NbZrP in Pnma by PBEsol (remark: doubtful: it includes the strain energy of another functional's geometry) -> formation energy from the elements -0.91 eV/atom
GeS, sheet, +1.5% biaxial strain in its plane by PBEsol -> mean nearest-neighbour (NN) spacing 2.372 Å, thickness excluding van der Waals radii 2.421 Å, shortest center-to-vertex distance in the S coordination polyhedron 2.372 Å, first-shell S bond distance (max.) 2.517 Å
NaSbBr4, sheet by PW91 -> average electron effective mass 0.47 m_0
TiO₂-B by AM05 -> average electron effective mass 1.96 m_0 [measured: TiO2 (anatase, I41/amd): electron mass 1 m_e (smallest effective mass, slightly oxygen-deficient)]
InAlP₂ in P4̄m2, -1% [110] uniaxial strain by PBE -> total energy per atom referenced to zero strain 0.543 meV atom⁻¹, uniaxial stress (tension positive) -0.685 GPa
Sr₂HfPbO₆ in Fm3̄m by PBEsol -> computed direct band gap 2.570 eV
Ge2ScSbTe5 in Cm by MACE-MPA-0 (machine-learned potential) -> average volume per atom 31.3 Å³ per atom
HfZrTi₂O₈ in I4̄m2 by PBEsol -> average volume per atom 12.1 Å³ per atom
TaNiSi₂ in I4/mmm by PET-OMat-S (machine-learned potential) (remark: without LO-TO splitting) -> highest-frequency Γ mode without LO–TO splitting 298 cm⁻¹
SbGa₄PAs₄ in Cm by SevenNet-l3i5+D3(BJ) (machine-learned potential) -> formation energy from the elements -0.17 eV/atom
ZrSiC₂ in R3m by PBEsol -> average electron effective mass 0.49 m_0
In₂AlAs₂Sb in Imm2 by PBEsol -> unit-cell parameter a 4.304 Å, unit-cell parameter b 4.335 Å, c-axis lattice parameter 18.29 Å, density ρ 5.140 g/cm³, mean nearest-neighbour (NN) spacing 2.600 Å, shortest center-to-vertex distance in the Sb coordination polyhedron 2.651 Å
B2CS in R3m by GLLB-SC -> computed direct band gap 3.748 eV
BeZnO₂ in P3m1, -1.5% axial strain along [11̄00] at fixed cross-section by PBE -> mean nearest-neighbour (NN) spacing 1.722 Å, shortest center-to-vertex distance in the Zn coordination polyhedron 1.939 Å, first-shell Zn bond distance (max.) 1.963 Å
BiSb₃Te₆ in R3m by PBE+D3(BJ) -> unit-cell parameter a 4.301 Å, c-axis lattice parameter 59.66 Å, density ρ 6.983 g/cm³, mean nearest-neighbour (NN) spacing 3.049 Å
Si₂N₂O in Cmc2₁, -1.2% biaxial strain parallel to (010) by PET-OMAD-S (machine-learned potential) -> average volume per atom 11.8 Å³ per atom [measured: unstrained Si2N2O (Cmc21): volume 11.82 Å³/atom (diffraction)]
Zn₂SeTe in R3m by optB88-vdW (remark: without LO-TO splitting) -> highest-frequency Γ mode without LO–TO splitting 211 cm⁻¹
AuSbSSe in R3m by MACE-MPA-0 (machine-learned potential) (remark: doubtful: it includes the strain energy of another functional's geometry) -> formation energy from the elements 0.13 eV/atom
SnSeTe, two-dimensional structure by PBEsol (remark: without LO-TO splitting) -> highest-frequency Γ mode without LO–TO splitting 194 cm⁻¹
Sn₃Pb₃C₄Ge₂ in P3m1, under 4.5 GPa by rev-vdW-DF2 -> electronic density of states near the Fermi level (within about 0.4 eV) 0.200 states/eV per atom
NbW₃S₈ in Cm, -3% [010] uniaxial strain by rev-vdW-DF2 -> average volume per atom 17.7 Å³ per atom
AlSc₄InN₆ in C2/m by PBEsol -> average electron effective mass 0.40 m_0
TiHfO4 in F-43m, +1% biaxial strain in the (001) plane, other dimensions held by PBEsol -> total energy per atom referenced to zero strain 3.147 meV atom⁻¹, average in-plane stress (tensile positive) 1.853 GPa
Na5Cl4Br in R-3m, -1.2% biaxial strain in the (0001) plane by LDA -> average electron effective mass 0.36 m_0